Computed values

We ran r²SCAN on SrMnFeO4 (space group Cc) and found that its maximum local magnetic moment is 3.48 μ_B, its μ$_{0M}$ is 0.12 T and its min(E$_{non}$-FM) − E$_{FM}$ is -301 meV per magnetic atom.
We ran r2SCAN+U on rhombohedral calcium ferrate(IV) (space group R$\bar{3}$c, no. 167) and found that its maximum local magnetic moment is 3.48 μ_B, its μ$_{0M}$ is 0.87 T, its spin polarization ratio at the Fermi energy (absolute value) is 100 % and its min(E$_{non}$-FM) − E$_{FM}$ is 11 meV per magnetic atom. In experiments on CaFeO3 (Pnma), the ordered moment is 3.5 μB (for Fe, the larger of two Fe moments, in a spiral model, at 15 K, by neutron diffraction, on a powder).
We ran r2SCAN+rVV10 on monoclinic Cs$_2$SiSe$_4$ (space group C2/m, no. 12) and found that its mass per unit volume is 4.14 g/cm³, its energy relative to competing phases is -26 meV atom⁻¹ and its cohesive energy (E$_{coh}$) is 3.50 eV atom⁻¹.
We ran r²SCAN on rhombohedral Ca$_{16}$Pd$_3$SnO$_{24}$ (space group R$\bar{3}$, no. 148) and found that its atomic volume is 12.8 Å^3/atom.